| Compound | Symmetry | Method | Bulk modulus [GPa] | lab value |
|---|---|---|---|---|
| FeZrSbO₆ | P2₁/c | r2SCAN | 130 | - |
| ThAsSe | P4/nmm | PBEsol | 98 | - |
| kesterite copper zinc tin sulphide | - | r2SCAN | 77 | bulk modulus 74 GPa (ordered kesterite, 300 K, high-pressure powder XRD) |
| Ti₂NbBi | P4/mmm | r²SCAN+rVV10 | 130 | - |
| Tc₂Al | I4/mmm | r2SCAN | 244 | - |
| Y3Au4Zn2 | Amm2 | r2SCAN | 99 | - |
| MnFeGaO₄ | Imma | r²SCAN+U | 179 | - |
| ordered Hf₀.₂Ti₀.₈Se₂ | P3̄m1 | r²SCAN+D4 | 33 | - |
| Mg₅Pd₁₀Si₁₆ | F4̄3m | r2SCAN | 124 | - |
| Sc₄TeS₂ | Cmcm | r²SCAN+rVV10 | 91 | - |
| Sr₄In₂N | I4₁/amd | r2SCAN | 37 | - |
| Sc₃N₂S | P6₃/mmc | r²SCAN+rVV10 | 170 | - |
| Ag₂MgSnTe₄ | I4̄2m | r2SCAN | 40 | - |
| MgMnCr4O8 | F-43m | r²SCAN+U | 187 | - |
| In₂Se₅ | C2/m | r²SCAN+rVV10 | 23 | - |
| Mg5O2(AsO4)2 | P-1 | r²SCAN+U | 68 | - |
| Sc6Co2H | P21/c | r2SCAN | 79 | - |
| GdPd2O4 | I41/a | r2SCAN | 171 | - |
| InSb₂Te | P4/mmm | r²SCAN+rVV10 | 57 | - |
| TaW₄ | I4/m | r2SCAN | 296 | - |
| Ba₃Si₂B₆O₁₆ | P1̄ | r²SCAN+rVV10 | 92 | - |
| Co₃Se₈ | R3̄ | r2SCAN | 81 | - |
| Ca₃GaN₃ | P2₁/c | r2SCAN | 91 | - |
| Ru₄Al₃B₂ | P4/mmm | r2SCAN | 241 | - |
| Ti₄SiC₂ | Cmcm | r2SCAN | 166 | - |
| SnV₂O₆ | C2/m | r²SCAN+U | 217 | - |
| Pd₂AsTe | P6̄m2 | r2SCAN | 117 | - |
| calcium thioaluminate | R3̄m | r²SCAN+rVV10 | 41 | - |
| CuV(PO4)2 | P21/m | r²SCAN+U | 55 | - |
| CsTe₄Se₂ | P1 | r²SCAN+rVV10 | 14 | - |
| BaPbTeO₆ | P312 | r2SCAN | 84 | - |
| KScTe4 | P4/nbm | r2SCAN | 31 | - |